DFT results

Sb3O2ClF4 in P-1 / r2SCAN+rVV10 / volume per atom 17.5 Å^3/atom
osmium trioxide in Fd-3m / DFT-r2SCAN / volume per atom 16.0 Å^3/atom
KZnAs in P63/mmc / DFT-PBE / volume per atom 27.3 Å^3/atom [observed: volume = 26.43 Å³/atom (diffraction)]
ZrNb2Fe3C in I41/amd / DFT-r2SCAN / volume per atom 14.2 Å^3/atom
Ca2Y2S5 in C2/m / DFT-PBE / volume per atom 25.4 Å^3/atom
BaFe4S5 in Imma / r2SCAN+rVV10 / volume per atom 21.0 Å^3/atom
RbLiCr2O4 in R-3m / r2SCAN+U / volume per atom 10.8 Å^3/atom
Ti3Fe3CoAl in R3m / DFT-r2SCAN / volume per atom 12.3 Å^3/atom